In2Ge4O11 (No. 2) was studied in r²SCAN+rVV10 (remark: doubtful), where its harmonic mean of the directional hole effective masses equals 6.439 m_e.
cesium manganese iodide (No. 194) was studied in r2SCAN meta-GGA, where its harmonic mean of the directional hole effective masses equals 1.687 m_e and its largest single-site spin moment (m_max) equals 4.460 μB. Experimentally, it has an ordered moment of 3.7 μB (for Mn, at a low temperature, by neutron scattering).
Within DFT (PBEsol), calcium gold nitride (Ca2AuN) (No. 225) (remark: doubtful: the gap is so narrow that the bands may be inverted) is found to have a harmonic mean of the directional hole effective masses of 0.231 m_e.
Within DFT (PBE), La3Si2N3O4 (No. 119) is found to have a harmonic mean of the directional hole effective masses of 1.072 m_e.